SevenNet-0 (machine-learned potential) run on rhombohedral GaInO₃ in No. 160 finished: ΔH_f = -1.5 eV atom⁻¹
PBE+U run on orthorhombic Rb₃PdCoO₄ in No. 63 finished: ΔH_f = -1.4 eV atom⁻¹
PW91 run on tetragonal TaNbO₅ in No. 107 finished: ΔH_f = -2.7 eV atom⁻¹
DFT (PBEsol) run on Y3AlO6 in R3 finished: ΔH_f = -3.5 eV atom⁻¹
DFT (r2SCAN) run on rhombohedral Mg₂GeSnO₆ in No. 146 finished: ΔH_f = -2.3 eV atom⁻¹
optB88-vdW run on tetragonal Ca₂CoAg in No. 123 finished: ΔH_f = 0.0 eV atom⁻¹
DFT (PBE) run on monoclinic Mg₂MnB₆ in No. 12 finished: ΔH_f = -0.2 eV atom⁻¹
DFT (PBE) run on BaSnO2 in R3m finished: ΔH_f = -1.8 eV atom⁻¹
MACE-MPA-0 (machine-learned potential) run on cubic Ni₄N in No. 215 finished: ΔH_f = 0.2 eV atom⁻¹
rSCAN run on HfNbN2 in P4/mmm (remark: doubtful: it includes the strain energy of another functional's geometry) finished: ΔH_f = -1.5 eV atom⁻¹
DFT-LDA run on cubic MoNiSi in No. 216 (remark: doubtful) finished: ΔH_f = 0.0 eV atom⁻¹
revPBE run on TaW2Mo2C5 in P-6m2, P-6m2 order with 13% unlike pairs (remark: doubtful: it includes the strain energy of another functional's geometry) finished: ΔH_f = -0.2 eV atom⁻¹
vdW-DF2 run on YPtBi in F-43m finished: ΔH_f = -1.0 eV atom⁻¹
SevenNet-0+D3(BJ) (machine-learned potential) run on AuAlF4 in Cmmm finished: ΔH_f = -2.3 eV atom⁻¹
SevenNet-0 (machine-learned potential) run on HfZr3S8 in Amm2 finished: ΔH_f = -1.4 eV atom⁻¹
rev-vdW-DF2 run on trigonal AlSb₂PTe₅ in No. 164, ordered P-3m1 structure with 0% unlike-atom pairs finished: ΔH_f = 0.0 eV atom⁻¹
TPSS run on orthorhombic ordered Si₁.₅Ge₀.₅C in No. 36 (remark: doubtful: it includes the strain energy of another functional's geometry) finished: ΔH_f = 0.0 eV atom⁻¹
SevenNet-l3i5 (machine-learned potential) run on tetragonal Pb₂ZrSnO₆ in No. 99 finished: ΔH_f = -1.9 eV atom⁻¹
DFT (PBE) run on Ga3InN4 in Cm finished: ΔH_f = -0.3 eV atom⁻¹
MACE-MPA-0 (machine-learned potential) run on tetragonal La₂PbSiO₆ in No. 87 finished: ΔH_f = -2.7 eV atom⁻¹
DFT-LDA run on rhombohedral Sc₈AlBN₁₀ in No. 166 (remark: doubtful: it includes the strain energy of another functional's geometry) finished: ΔH_f = -1.9 eV atom⁻¹
DFT (PBEsol) run on Cd2Ru2O7 in Fd-3m (remark: doubtful) finished: ΔH_f = -1.1 eV atom⁻¹
r²SCAN+rVV10 run on 4H-GaSe finished: ΔH_f = -0.7 eV atom⁻¹ [experiment: GaSe (P-6m2): formation enthalpy -159 kJ/mol (298 K)]
DFT (r2SCAN) run on monoclinic ZrTa₂IrSi₄ in No. 6 (remark: doubtful: it includes the strain energy of another functional's geometry) finished: ΔH_f = -0.5 eV atom⁻¹